formula & symmetry & system & functional & remark & result & measured \\
\hline
Ta2Al & I4/mmm, No. 139 & - & HSE06 & - & near-Fermi-level density of states (DOS, window half-width ≈ 0.2 eV) 0.714 states/eV per atom; mean Fermi speed 4.034 10⁵ m/s & - \\
CaN6 & Fddd, No. 70 & (100) in-plane biaxial strain of -3.6% & LDA & - & calculated minimum vertical band gap 3.221 eV & - \\
SrPbSn2O6 & I-42m, No. 121 & - & LDA & - & harmonic mean of the directional hole effective masses 1.422 m₀ & - \\
Sn4Ge4SeSTe6 & P-1, No. 2 & - & WC & doubtful: it includes the strain energy of another functional's geometry & enthalpy of formation -0.26 eV atom⁻¹ & - \\
Mn2Au3 & I4/mmm, No. 139 & - & r2SCAN & - & a-axis lattice constant 3.358 Å; c 14.81 Å; calculated density 13.94 g/cm³; average nearest-neighbor distance 2.754 Å & - \\
PtCoGeSi & P4mm & - & LDA & - & calculated energy band gap 0.00 eV & - \\
O & P4_2/mnm, No. 136 & - & rev-vdW-DF2 & - & net magnetization 1.00 Bohr magnetons per atom & - \\
Rh8Al5Ga3 & P1 & P1 order with 50% unlike pairs & vdW-DF3-opt1 & doubtful: it includes the strain energy of another functional's geometry & relative energy taking the P1 atomic ordering with 58% unlike-species pairs as zero -0.501 meV atom⁻¹ & - \\
C32H26N2O4 & P-1, No. 2 & - & SevenNet-0+D3(BJ) (machine-learned potential) & doubtful: it relaxed to a cell whose proportions differ from the given one's by over 8% & enthalpy of formation -0.26 eV atom⁻¹ & - \\
Ca2CuRh3 & R-3m & - & WC & - & calculated energy band gap 0.00 eV & - \\
Hf5SnN8 & F-43m, No. 216 & - & PET-OMAD-S (machine-learned potential) & - & atomic volume 13.0 A^3/atom & - \\
TaZr2TiN2 & Amm2, No. 38 & - & WC & - & atomic volume 14.2 A^3/atom & - \\
C10H14N4O3 & P-1, No. 2 & under an applied pressure of 2 GPa & rVV10 & - & calculated energy band gap 2.19 eV & - \\
CSi5 & C222, No. 21 & (010) in-plane biaxial strain of +3% & M05-2X & - & calculated minimum vertical band gap 2.525 eV & - \\
Nb2Co2GaBi & I-42d & - & PBEsol & doubtful: two programs disagree under PBEsol & conduction-band effective mass 0.44 m₀ & - \\
Cu2ZnSnS2Se2 & Fmm2, No. 42 & - & CAM-B3LYP & - & calculated energy band gap 3.53 eV & - \\
ZrS3 & Cmcm, No. 63 & - & HSE06+D3 & - & calculated energy band gap 1.87 eV & ZrS3 (ZrSe3 type, P21/m): optical gap = 2.2 eV (optical absorption) \\
Mg3Sn3Se2Te4 & C2/m, No. 12 & [001] axis strained uniaxially by +3% & SOGGA11 & - & atomic volume 27.1 A^3/atom & - \\
Al4P2AsSb & P3m1, No. 156 & - & PET-OMat-S (machine-learned potential) & - & enthalpy of formation -0.41 eV atom⁻¹ & - \\
V4FeZn & P4/mmm, No. 123 & - & r²SCAN-L & doubtful: it includes the strain energy of another functional's geometry & enthalpy of formation -0.01 eV atom⁻¹ & - \\
Ba3SiO5 & I4/mcm, No. 140 & - & HSE06 & - & a-axis lattice constant 7.299 Å; c 11.25 Å; calculated density 5.766 g/cm³; average nearest-neighbor distance 2.113 Å & a = 7.302, c = 11.218 Å (diffraction) \\
ScTaO4 & Cmmm, No. 65 & [010] axis strained uniaxially by +2% & WC & - & calculated energy band gap 2.61 eV & - \\
orthorhombic WB & - & [010] axis strained uniaxially by -1.6% & BEEF-vdW & - & near-Fermi-level density of states (DOS, window half-width ≈ 0.2 eV) 0.399 states/eV per atom; mean Fermi speed 6.469 10⁵ m/s; strain energy 3.050 meV atom⁻¹; axial stress under uniaxial loading (tensile positive) -6.261 GPa & - \\
SnSeTe & I2_12_12_1, No. 24 & - & TPSS & - & median photon energy of the optical transitions 3.900 eV & - \\
RuCoIr6 & P4/mmm, No. 123 & under an applied pressure of 5 GPa & r2SCAN & - & a-axis lattice constant 3.785 Å; c 7.571 Å; calculated density 20.11 g/cm³; average nearest-neighbor distance 2.668 Å; d_min(Co–first shell) 2.665 Å; longest Co bond length in the first coordination shell 2.676 Å & - \\
MgGeO3 & P2_1/m, No. 11 & - & HSE06+D3 & - & d_min(O–first shell) 1.716 Å; longest O bond length in the first coordination shell 1.775 Å & - \\
CuV2O6 & P-1, No. 2 & - & optB86b-vdW+U & - & maximum local spin moment 0.702 Bohr magnetons & ordered moment = 0.7 μB (triclinic, for Cu, 0 K, powder neutron diffraction with NMR extrapolation) \\
IrFe8 & I4/mmm & - & PBEsol+DMFT & - & calculated energy band gap 0.00 eV & - \\
In3GaTe4 & Pmmm, No. 47 & - & PET-OMAD-S (machine-learned potential) & - & lowest zone-center optical phonon frequency (negative if imaginary) 32.12 1/cm & - \\
MoRh2Pt & Pmm2, No. 25 & [010] axis strained uniaxially by +0.75% & PBEsol & - & near-Fermi-level density of states (DOS, window half-width ≈ 0.2 eV) 1.049 states/eV per atom; mean Fermi speed 3.558 10⁵ m/s; strain energy 1.025 meV atom⁻¹; axial stress under uniaxial loading (tensile positive) 2.921 GPa & - \\
LaPd5 & F-43m, No. 216 & - & SevenNet-0 (machine-learned potential) & - & VRH shear modulus G 30.31 GPa; Hill Young's modulus E_H 83.56 GPa; elastic stiffness constant C11 143.1 GPa; elastic stiffness constant C12 100.3 GPa; elastic stiffness constant C44 38.24 GPa; Poisson's ratio (Voigt–Reuss–Hill average) 0.378 & - \\
SrEuGa8 & C2/m & - & MACE-MPA-0 (machine-learned potential) & - & atomic volume 21.3 A^3/atom & - \\